Simulation summary

We ran r2SCAN on Mn3CoB4 (Pm) and found that its largest atomic magnetic moment is 2.28 μ_B, its net magnetization is 1.20 T, its magnitude of the spin polarization at the Fermi level is 31 % and its energy advantage of parallel spin alignment over the best alternative arrangement is 52 meV per magnetic atom. We ran PBEsol on trigonal Sc4CON2 (P-3m1, trigonal) and found that its G-modulus is 134 GPa and its Young's modulus E is 324 GPa. When zircon-type hafnium silicate (temperature: 300) is calculated with r2SCAN, the κL along the highest-κ direction at 300 K (r2SCAN, BTE) is 22.26 W/mK, the r2SCAN-BTE orientationally averaged lattice thermal conductivity at 300 K in the isotopically pure limit is 20.44 W/mK, the four-phonon scattering fraction for heat-carrying modes at 300 K from the Boltzmann transport equation with r2SCAN is 3.2 %, the mean free path above which phonons carry half of the heat at 300 K (Boltzmann transport, r²SCAN) is 88.5 nm, the a-axis lattice thermal conductivity at 300 K (r2SCAN, phonon BTE) is 19.32 W/mK and the phonon thermal conductivity along b at 300 K from r²SCAN Boltzmann transport calculations is 19.32 W/mK. In the lab, it shows a thermal conductivity of 13.3 W/(m K) (polycrystal, 97.6% dense, 303 K, laser flash and hot disk). We ran BSE on r2SCAN on triclinic Ca2(O2)F2 (P-1, triclinic) and found that its O K-edge XLD is 16.47 Mb and its E_CBM − E_peak for the first O K-edge XANES peak (BSE) is 5.3 eV. We ran r2SCAN on La2CuThO6 (P4/mmm) and found that its V/N is 14.4 Å³/atom. When tetragonal Ba4NiP2(112) surface (I-42d, tetragonal) (spin-restricted) is calculated with r2SCAN, the surface energy is 0.52 J/m^2. We ran PBEsol on Hf12Ti8Be2Ga5Sb9 (P-62m) and found that its bulk modulus K is 131 GPa. When orthorhombic AgSi2As3(100) surface (Cmc21, orthorhombic) is calculated with r2SCAN+rVV10, the surface energy is 0.62 J/m^2. When Cu2GaAlSe4 (I-42m) is calculated with r2SCAN, the mass density is 5.17 g/cm^3, the energy relative to the most stable decomposition products is 13 meV/atom and the cohesion energy is 3.69 eV atom⁻¹. We ran r2SCAN on rhombohedral TlYTe2 (R-3m, rhombohedral) and found that its G-modulus is 21 GPa and its Young's modulus E is 51 GPa. We ran HSE06 with spin-orbit coupling where it matters, averaged at 300 K, over all directions on orthorhombic Rb3K3NaMg7H8F13 (Pmm2, orthorhombic) (carriers: holes) and found that its ⟨mh*⟩ (HSE06) is 1.19 m₀. We ran r2SCAN+U on tetragonal MgNiMnF6(102) surface (P-421m, tetragonal) and found that its surface energy is 0.83 J/m^2. When trigonal Co4Rh2O9(10-12) surface (P-3c1, trigonal) (spin-restricted) is calculated with r2SCAN, the surface energy is 2.42 J/m^2. When tetragonal Al2TeSe4 (I4/m, tetragonal) is calculated with HSE06+D3, the formation energy is -0.70 eV atom⁻¹. When Cu3V2O8 (P21/c) is calculated with r2SCAN+U, the bulk modulus K is 84 GPa. In the lab, Cu3V2O8 (phase not stated) shows a bulk modulus of 52 GPa. We ran HSE06 on monoclinic ZnGeAsP (Cc, monoclinic) (carriers: both) and found that its hole Fermi surface complexity factor (HSE06) is 0.9, its assured hole Fermi surface complexity factor (HSE06) is 0.9, its minimum vertical separation between the two highest valence bands near the VBM (HSE06) is 0.03 eV and its HSE06 mean effective mass m* of the heavier charge carrier is 0.38 m₀.